First-principles data

| Compound | Space group | Functional | Remark | Cell volume per atom [A^3/atom] | experiment |
|---|---|---|---|---|---|
| IrGe | Pnma, orthorhombic | r²SCAN | - | 16 | volume = 15.37 Å³/atom (diffraction) |
| potassium sulfhydrate (KHS) | Cmcm, orthorhombic | SevenNet-l3i5 (machine-learned potential) | - | 24 | - |
| ordered Ba1.5Sr2.5CaZn | Imm2, orthorhombic | GGA-PBEsol | - | 43 | - |
| KAuS3 | C2/c, monoclinic | GGA-PBEsol | - | 26 | - |
| CoNi3Cu4 | R3m | MACE-MPA-0 (machine-learned potential) | - | 11 | - |
| ordered Ba0.2Ca0.8Te0.6Se0.4 | Cm, monoclinic | PET-OMAD-S (machine-learned potential) | - | 31 | - |
| NaTaN2 | I-42d, tetragonal | r²SCAN | - | 16 | - |
| TiRh | Cmcm, orthorhombic | MACE-MPA-0 (machine-learned potential) | - | 15 | TiRh (P4/mmm): volume = 14.95 Å³/atom (diffraction) |
| Hf4Zr3Ti | Pmn21 | GGA-PBEsol | - | 21 | - |
| LuCuAs2 | P4/nmm, tetragonal | GGA-PBEsol | - | 17 | - |
| PbTe2 | Pa-3, cubic | r²SCAN | - | 39 | - |
| As2OS2 | C2/m, monoclinic | rev-vdW-DF2 | - | 19 | - |
| scandium sesquitelluride (Sc2Te3) | R-3c, rhombohedral | SevenNet-l3i5+D3(BJ) (machine-learned potential) | - | 29 | Sc2Te3 (Fddd): volume = 29.41 Å³/atom (298 K, diffraction) |
| K4TlInCl6 | C2/m, monoclinic | MS0 | - | 32 | - |
| Mn3SnC | Cmcm, orthorhombic | r²SCAN | doubtful | 13 | - |
| Mn6Fe3CoGe6 | P312, trigonal | MACE-MPA-0 (machine-learned potential) | - | 13 | - |